First-principles data

When Au$_{5}$In (R32) is calculated with rMS-RPBEl, the density of states within about 0.2 eV of the Fermi level is 0.296 states/eV per atom.
When Sr$_{3}$Ga$_{3}$Ge$_{2}$TaO$_{14}$ (P321) ((0001) biaxial strain, ε = +1%) is calculated with r2SCAN, the mean electron effective mass is 0.44 electron masses.
When HfMn$_{2}$Zn$_{3}$ (P4/mmm) is calculated with PBEsol, the net magnetic moment is 0.00 μB per atom.
When Ta2PtAl3 (R-3m) is calculated with r²SCAN+SOC, the density of states within about 0.2 eV of the Fermi level is 0.411 states/eV per atom.
When CrBi$_{4}$Te$_{7}$ (C2/m) ((010) in-plane biaxial strain of +1.6%, no out-of-plane cell relaxation) is calculated with CHGNet 0.3.0 (machine-learned potential), the energy relative to the unstrained cell is 1.906 meV/atom and the mean in-plane stress, positive in tension is 0.516 GPa.
We ran PBEsol on B2 CoFe and found that its volume is 11.0 Å³ per atom. Experimentally, it has a volume of 11.66 Å³/atom (diffraction).
When YNi$_{4}$InAl$_{2}$ (R-3m) is calculated with PBEsol, the density of states within about 0.2 eV of the Fermi level is 0.596 states/eV per atom, the shear modulus (Hill average) is 44.05 GPa, the Young's modulus (Hill average) is 114.4 GPa, the elastic constant C11 is 204.8 GPa, the elastic constant C12 is 84.81 GPa and the elastic constant C13 is 60.79 GPa.
We ran HSE06 on Pb$_{4}$Mg$_{2}$Se$_{5}$Te (P-3m1) and found that its mean electron effective mass is 0.25 electron masses.
When La$_{2}$CdZnAs$_{2}$O$_{2}$ (P-4m2) is calculated with HSE06, the formation energy is -1.99 eV per atom.
We ran r2SCAN on Pt2In (P63/mmc) (-2% biaxial strain in the (0001) plane) and found that its lattice constant a is 4.457 Å, its lattice constant c is 5.751 Å, its density is 16.95 g/cm³, its mean distance to the nearest neighbour is 2.674 Å, its shortest distance from Pt to its first shell of neighbours is 2.573 Å and its longest distance from Pt to its first shell of neighbours is 2.948 Å.
When Mn2Pd3Ni3 (Pmmm) is calculated with PBEsol, the lowest optical phonon at the zone centre (negative if imaginary) is 125.3 cm⁻¹.
When V$_{3}$InN (Pm-3m) is calculated with r2SCAN, the reflectance at 589 nm is 58.46 %, the refractive index at 589 nm is 3.585, the extinction coefficient at 589 nm is 3.674, the refractive index at 193 nm is 1.599 and the extinction coefficient at 193 nm is 2.868.
When Ag$_{2}$ZnSi$_{2}$ (C2/m) is calculated with HISS (remark: without LO-TO splitting), the highest zone-center phonon frequency is 458 cm⁻¹.
When COS (R3m) (external pressure of 4.5 GPa) is calculated with r²SCAN+D3(BJ), the lowest optical phonon at the zone centre (negative if imaginary) is 173.7 cm⁻¹.
We ran r2SCAN on Sc3In2Al2N7 (R3m) and found that its hole mass (harmonic mean over directions) is 0.641 m_e.
When Zr$_{3}$TiO$_{8}$ (P-43m) ((001) in-plane biaxial strain of +2.4%, no out-of-plane cell relaxation) is calculated with HSE06 (remark: doubtful), the hole mass (harmonic mean over directions) is 2.764 m_e.
We ran HSE06 on LiMgLa$_{2}$Ru$_{2}$Si$_{4}$ (C222) and found that its density of states within about 0.2 eV of the Fermi level is 0.537 states/eV per atom.
When Bi$_{2}$InO$_{4}$F (C2/m) ((001) biaxial strain, ε = +1.6%) is calculated with r²SCAN-L, the computed smallest direct gap is 2.491 eV.
We ran LDA on TiFeGa (I4mm) (remark: doubtful: it includes the strain energy of another functional's geometry) and found that its formation energy is -0.37 eV per atom.
When monoclinic C12F8AuN5O3 (No. 5) is calculated with rVV10 (remark: without LO-TO splitting), the highest zone-center phonon frequency is 2228 cm⁻¹.
When HfMoSi$_{2}$C$_{4}$ (P3m1) is calculated with r2SCAN, the density of states within about 0.2 eV of the Fermi level is 0.252 states/eV per atom, the shear modulus (Hill average) is 58.68 GPa, the Young's modulus (Hill average) is 160.0 GPa, the elastic constant C11 is 330.0 GPa, the elastic constant C12 is 121.7 GPa and the elastic constant C13 is 121.4 GPa.
When GaAlPAs (P3m1) ((0001) in-plane biaxial strain of +3%, no out-of-plane cell relaxation) is calculated with PBEsol, the computed band gap is 0.71 eV.
We ran PBEsol+DMFT on La2Ni17 (R-3m) and found that its computed band gap is 0.00 eV.
We ran PBEsol on ZrNbTi$_{2}$Si$_{4}$ (Pmmm) and found that its volume is 15.3 Å³ per atom.
When Pb4Si3 (R3m) is calculated with SevenNet-0 (machine-learned potential), the volume is 32.2 Å³ per atom.
When PtB$_{2}$SiO$_{6}$ (R-3) is calculated with GAM, the computed band gap is 0.00 eV.
We ran N12 on LuSbO$_{4}$ (I4$_{1}$/amd) and found that its computed band gap is 2.49 eV.
We ran r²SCANh on GaAlSb$_{2}$ (P-4m2) (ordering with P-4m2 symmetry, 67% of pairs unlike) and found that its computed band gap is 1.15 eV.
We ran GW (G0W0@r²SCAN) on Sn4TeS7 (P3m1) (+3% biaxial strain in the (0001) plane) and found that its computed smallest direct gap is 1.790 eV.
When CuZnScO3 (P3m1) is calculated with optB88-vdW (remark: doubtful: it includes the strain energy of another functional's geometry), the formation energy is -2.15 eV per atom.
We ran HSE06 on Pd$_{3}$PtNi$_{6}$ (Pm) (ordering with Pm symmetry, 18% of pairs unlike) and found that its net magnetic moment is 0.75 μB per atom.
When Cd$_{2}$Zn$_{2}$STe$_{3}$ (R3m) (fixed Mg$_{2}$Zn$_{2}$STe$_{3}$ cell) is calculated with PBEsol (remark: doubtful: the gap is so narrow that the bands may be crossed or inverted), the computed smallest direct gap is 0.066 eV.